Simulation summary

ordered AlSb₀.₅As₀.₅ in I-42d (temperature: 300) was studied in Boltzmann equation in the hybrid HSE06+D3, where its HSE06-BTE ⟨κ_l⟩ at 300 K equals 42.74 W/(m K), its κ_L along the lowest-κ direction at 300 K (HSE06, BTE) equals 40.00 W/(m K), its κ_L,max/κ_L,min at 300 K (HSE06, BTE) equals 1.10, its mean frequency-normalised phonon linewidth at 300 K from HSE06 Boltzmann transport equals 0.25 % and its coherence fraction κ_C/κ_L at 300 K (HSE06, BTE) equals 0.61 %.

Within r2SCAN, MgZn₂N₂ (magnesium zinc nitride) in Ibca is found to have a total magnetic moment per atom of 0.00 Bohr magnetons per atom.

Within r²SCAN+rVV10, Si₃As₄ in P-43m is found to have an E_f of -0.06 eV atom⁻¹.

Within r2SCAN, ScCu₆Si₂ (scandium copper silicide) in P-3m1 is found to have a crystal density of 6.76 g cm⁻³, an energy relative to the most stable decomposition products of 61 meV per atom, a cohesion energy of 4.32 eV atom⁻¹ and a D(E_F) of 0.42 per eV per atom.

A (111) slab of CaRh₃C (calcium rhodium carbide) in Pm-3m was studied in r2SCAN, where its work function Φ equals 4.03 eV.

AlB2-type TaB₂ in P6/mmm (compare: mixture) was studied in PBEsol, where its V_PBEsol equals 9.03 Å³/atom and its formation energy calculated with the PBEsol functional equals -0.716 eV atom⁻¹. As measured, it has a volume of 8.90 Å³/atom (diffraction) and a formation enthalpy of -209.2 kJ/mol (298 K).

Within r2SCAN, GdBi in Fm-3m is found to have a crystal density of 9.36 g cm⁻³, an energy relative to the most stable decomposition products of -208 meV per atom, a cohesion energy of 4.24 eV atom⁻¹ and a D(E_F) of 0.11 per eV per atom.

Within HSE06+D3, Bi₂Se₂S in R-3m is found to have a theoretical minimum direct band gap of 0.55 eV, a crystal density of 7.67 g cm⁻³ and an energy relative to the most stable decomposition products of 1 meV per atom.

Within r2SCAN, ordered Ca₂Hf₀.₅Zr₀.₅O₄ in Pbam (temperature: 300) is found to have a lattice thermal conductivity along the c axis at 300 K (BTE, r2SCAN) of 10.15 W/(m K).

Fe₄CoAl intermetallic in P4/mmm was studied in r2SCAN, where its bandwidth of hyperbolic dispersion equals 0.00 eV, its C*_ab equals 2, its CIE L* equals 78, its a* (redness/greenness) equals 0.00, its b* (yellowness/blueness) equals 2 and its minimum ħω_p over polarizations equals 5.29 eV.

MgTe (magnesium telluride) in F-43m was studied in r²SCAN with the gap of HSE06, with independent particles, where its maximum principal index of refraction at λ = 1550 nm equals 2.28.

Within r2SCAN, the (010) surface of RaZr2O5 in C2/m is found to have a surface energy per unit area of 0.98 J/m2.